PET-OMat-S (machine-learned potential) gives FeLiC2O6 (space group No. 155) a lowest optical phonon at the zone centre (negative if imaginary) of 64.33 cm⁻¹.
rVV10 gives Sn2NiAu2Pd3 (space group No. 25) (remark: doubtful: it includes the strain energy of another functional's geometry) a formation energy of -0.16 eV/atom.
DFT-LDA gives VTiO4 (space group No. 119) a density of states within about 0.2 eV of the Fermi level of 0.512 states/eV per atom, a spin polarisation near the Fermi level of 81.05 % and a largest spin moment on one atom of 0.752 μB.
HSE06@PBE gives PtSnS4 (space group No. 10) ((001) plane strained biaxially by -2%) a calculated band gap of 1.14 eV.
DFT-LDA predicts that SrFe2ZrO6 (space group R32) (remark: doubtful: it includes the strain energy of another functional's geometry) has a formation energy of -2.49 eV/atom.
DFT-LDA gives ordered Hf0.75Zr0.25O2 (space group No. 115) (under biaxial strain of +1.6% in the (110) plane, other dimensions fixed) an energy relative to the unstrained cell of 8.066 meV/atom and a mean in-plane stress, positive in tension of 7.760 GPa.
DFT (PBE) gives orthorhombic lead hafnate (space group No. 55) a volume of 14.3 Å³/atom. As measured, it has a volume of 13.97 Å³/atom (diffraction).
PET-MAD-S 1.6 (machine-learned potential) predicts that VZr4C5 (space group No. 166) (remark: without LO-TO splitting) has a highest zone-center phonon frequency of 680 cm-1.
r2SCAN+D3(BJ)-ATM predicts that β-indium monoselenide ((0001) plane strained biaxially by -1.5%) has a volume of 29.3 Å³/atom.
RPBE gives GaCuSSe (space group No. 9) ((100) plane strained biaxially by -2.4%) a volume of 21.6 Å³/atom.
PBE+D3(BJ) predicts that Cd2Zn2S3Se (space group P3m1) (+2.4% uniaxial strain along [1-100]) has a volume of 22.9 Å³/atom.
PET-OMAD-S (machine-learned potential) gives Y3LaN4 (space group No. 65) ((001) plane strained biaxially by +1%) a volume of 15.5 Å³/atom.
DFT (PBEsol) predicts that GePbCSn (space group R3m) has a formation energy of 0.80 eV/atom.
DFT (PBEsol) predicts that Ca5OSe4 (space group I4/mmm) has a hole mass (harmonic mean over directions) of 0.420 m_e.
SevenNet-l3i5 (machine-learned potential) predicts that beta-silicon nitride (space group No. 176) (at 10 gigapascals) has a volume of 10.2 Å³/atom. Experiment gives Si3N4 (P63/m) at ambient pressure a volume of 10.39 Å³/atom (200 K, diffraction).
DFT (PBE) gives WMoO6 (space group P4mm) (-1% biaxial strain in the (001) plane) a volume of 14.4 Å³/atom.
vdW-DF-cx predicts that MgSn3O4 (space group No. 99) has a hole mass (harmonic mean over directions) of 1.153 m_e.
DFT (PBE) predicts that TiCSi2O8 (space group No. 143) has a density of 2.130 g/cm³, a mean distance to the nearest neighbour of 1.538 Å, a lattice constant a of 5.065 Å, a lattice constant c of 8.563 Å and a mean distance from the Ti site to its 4 nearest neighbours of 1.816 Å.
r2SCAN meta-GGA predicts that rhombohedral bismuth ferrite (space group No. 161) (at 7.5 gigapascals) has a volume of 11.7 Å³/atom. Measurements on BiFeO3 (R3c) at ambient pressure find a volume of 12.47 Å³/atom (295 K, diffraction).
DFT (PBEsol) predicts that PdPt5Al6 (space group C2/m) has a volume of 14.3 Å³/atom.
DFT-LDA gives Cs2SiF6 (cesium hexafluorosilicate) (space group No. 225) (lattice fixed to that of Tl2SiF6) a hole mass (harmonic mean over directions) of 2.765 m_e.
bond-order (force field) predicts that Cd3Se2Te (space group P3m1) (+3% biaxial strain in the (0001) plane, other dimensions held) has an energy relative to the unstrained cell of 16.48 meV/atom and a mean in-plane stress, positive in tension of 2.814 GPa.
DFT (PBE) gives PbSi2Ge3 (space group No. 156) ((0001) plane strained biaxially by +0.75%) a density of states within about 0.2 eV of the Fermi level of 0.136 states/eV per atom, an energy relative to the unstrained cell of 1.070 meV/atom and a mean in-plane stress, positive in tension of 0.840 GPa.
EAM (force field) predicts that hcp rhenium (space group No. 194) (+0.8% [1-100] uniaxial strain) (remark: without LO-TO splitting) has a highest zone-center phonon frequency of 249 cm-1.